Crystal & Symmetry & Case & Theory & Result & experiment \\
\hline
CuGaBTe₄ & I-4 & - & AM05 & elastic constant C33 52.35 GPa; elastic constant C44 24.63 GPa & - \\
Sc2AlN3 & I-4m2 & - & DFT-PBEsol & elastic constant C33 205.5 GPa; elastic constant C44 69.70 GPa; Poisson's ratio (Hill average) 0.352; longitudinal speed of sound in a polycrystal 8.279 km/s; transverse speed of sound in a polycrystal 3.954 km/s; elastic Debye temperature 564.2 K & - \\
Zn2AsI & R3m & - & WC & elastic constant C33 47.46 GPa; elastic constant C44 8.28 GPa & - \\
Ca₃ZnO₄ & P4/mmm & - & DFT-PBEsol & elastic constant C33 236.7 GPa; elastic constant C44 75.43 GPa; Poisson's ratio (Hill average) 0.238; longitudinal speed of sound in a polycrystal 7.390 km/s; transverse speed of sound in a polycrystal 4.331 km/s; elastic Debye temperature 613.6 K & - \\
BaPbSn₂O₆ & P4/mmm & - & DFT (LDA) & elastic constant C33 314.5 GPa; elastic constant C44 88.80 GPa; Poisson's ratio (Hill average) 0.264; longitudinal speed of sound in a polycrystal 5.979 km/s; transverse speed of sound in a polycrystal 3.387 km/s; elastic Debye temperature 471.1 K & - \\
2H-InSe & P6₃/mmc & pressurized to 2 GPa & PBE+D3(BJ) & elastic constant C33 68.58 GPa; elastic constant C44 13.34 GPa & - \\
ScIn2GaO6 & R3 & - & DFT (LDA) & elastic constant C33 252.7 GPa; elastic constant C44 71.85 GPa; Poisson's ratio (Hill average) 0.331; longitudinal speed of sound in a polycrystal 6.782 km/s; transverse speed of sound in a polycrystal 3.405 km/s; elastic Debye temperature 504.5 K & - \\
MgGa₂Sb₂ & R-3m & - & DFT-PBE & elastic constant C33 75.62 GPa; elastic constant C44 16.27 GPa & - \\
wurtzite GaAs & P6₃mc & - & DFT-PBEsol & elastic constant C33 153.7 GPa; elastic constant C44 34.49 GPa; Poisson's ratio (Hill average) 0.245; Vickers hardness (empirical estimate) 6.434 GPa; longitudinal speed of sound in a polycrystal 4.883 km/s; transverse speed of sound in a polycrystal 2.837 km/s & GaAs (F-43m): Vickers hardness = 6.8 GPa (load 0.5 N, 295 K), longitudinal speed of sound = 5.2 km/s (293 K), transverse speed of sound = 3.35 km/s (300 K); GaAs (sphalerite, F-43m): Poisson's ratio = 0.29 \\
InGaAlAs3 & P3m1 & - & DFT-PBEsol & elastic constant C33 129.6 GPa; elastic constant C44 30.87 GPa; Poisson's ratio (Hill average) 0.271; Vickers hardness (empirical estimate) 5.287 GPa; longitudinal speed of sound in a polycrystal 4.758 km/s; transverse speed of sound in a polycrystal 2.668 km/s & - \\
Ti₃W₃Al₂C₄ & P-3m1 & - & DFT-PBE & elastic constant C33 352.6 GPa; elastic constant C44 157.0 GPa & - \\
Mg₂CdZnSe₄ & R-3m & - & DFT-PBEsol & elastic constant C33 122.7 GPa; elastic constant C44 31.70 GPa; Poisson's ratio (Hill average) 0.300; longitudinal speed of sound in a polycrystal 4.529 km/s; transverse speed of sound in a polycrystal 2.421 km/s; elastic Debye temperature 294.8 K & - \\
trigonal Te & P3121 & - & DFT-PBE & elastic constant C33 63.58 GPa; elastic constant C44 29.19 GPa; Poisson's ratio (Hill average) 0.214; longitudinal speed of sound in a polycrystal 2.587 km/s; transverse speed of sound in a polycrystal 1.560 km/s; elastic Debye temperature 157.0 K & C33 = 71 GPa (single crystal), C44 = 30.94 GPa (trigonal, single crystal, 298 K), Poisson's ratio = 0.33 (hexagonal), longitudinal speed of sound = 2610 m/s, transverse speed of sound = 1.41 km/s (polycrystal, 98% dense, ultrasonic pulse-echo), Debye temperature = 153 K (low-temperature value) \\
3R-WS2 & R3m & - & rVV10 & elastic constant C33 52.77 GPa; elastic constant C44 14.47 GPa & - \\
RbLiSO₄ & P6₃ & - & DFT-PBE & elastic constant C33 68.16 GPa; elastic constant C44 21.51 GPa; Poisson's ratio (Hill average) 0.272; longitudinal speed of sound in a polycrystal 4.527 km/s; transverse speed of sound in a polycrystal 2.533 km/s; elastic Debye temperature 335.3 K & - \\
KTlSnF₆ & P3m1 & - & DFT-PBE & elastic constant C33 31.07 GPa; elastic constant C44 3.10 GPa; Poisson's ratio (Hill average) 0.373; longitudinal speed of sound in a polycrystal 2.479 km/s; transverse speed of sound in a polycrystal 1.115 km/s; elastic Debye temperature 143.8 K & - \\